Computed values

## cesium heptafluorotungstate(VI) (CsWF7) (R3)
r2SCAN, of the electrons alone, at long wavelengths results
refraction index: 1.497
Δn: 0.021

## lead tin fluoride (PbSnF4) (P2/c)
HSE06 results
theoretical band-gap energy: 4.29 eV
measured: PbSnF4 (fluorite, Fm-3m): band gap 3.5 eV (quenched to room temperature)

## OsPb2H6 (Fm-3m)
r2SCAN+rVV10 results
mean atomic volume: 11.8 Å³ per atom

## KZnSb (P63/mmc), temperature: 300
self-consistent phonons (a learned potential corrected by r2SCAN, on DFT's structure as the potential relaxed it when warm) results
static ω_min in the supercell (SCPH, r2SCAN-corrected ML potential, T = 300 K): 25 1/cm
static-limit frequency of the lowest-lying mode that doubles the unit cell, from SCPH at 300 K with a machine-learned potential corrected to the r2SCAN level: 25 1/cm
static-limit frequency of the softest q = 0 optical phonon at 300 K from SCPH with a machine-learned force field corrected to r²SCAN: 37 1/cm
anharmonicity measure σ at 300 K from SCPH with an r2SCAN-corrected potential: 0.24
equilibrium volume at 300 K (SCPH, r2SCAN-corrected MLIP): 31.84 Å³ per atom
vibrational free energy F_vib at T = 300 K (SCPH, r²SCAN-corrected ML potential): -54.0 meV atom⁻¹
measured: volume 31.24 Å³/atom (diffraction)

## Ti6C2O (P-31m)
PBEsol results
logarithmically averaged phonon energy ħω_log: 24.7 meV
defect-free London length λ_L: 104 nm
ξ_clean: 28 nm
relative width of the superconducting gap distribution on the Fermi surface: 24 %
λ⟨ω²⟩: 675 meV²

## ZnTe4Cl4 (I-4)
r2SCAN+D4 results
mean atomic volume: 32.5 Å³ per atom

## V2Te4O13 (P21/c)
HSE06 results
theoretical band-gap energy: 3.69 eV

## Na3DyCl6 (P21/c)
r2SCAN+rVV10 results
remark: 4f moments left out
magnetization M: 0.00 μB/atom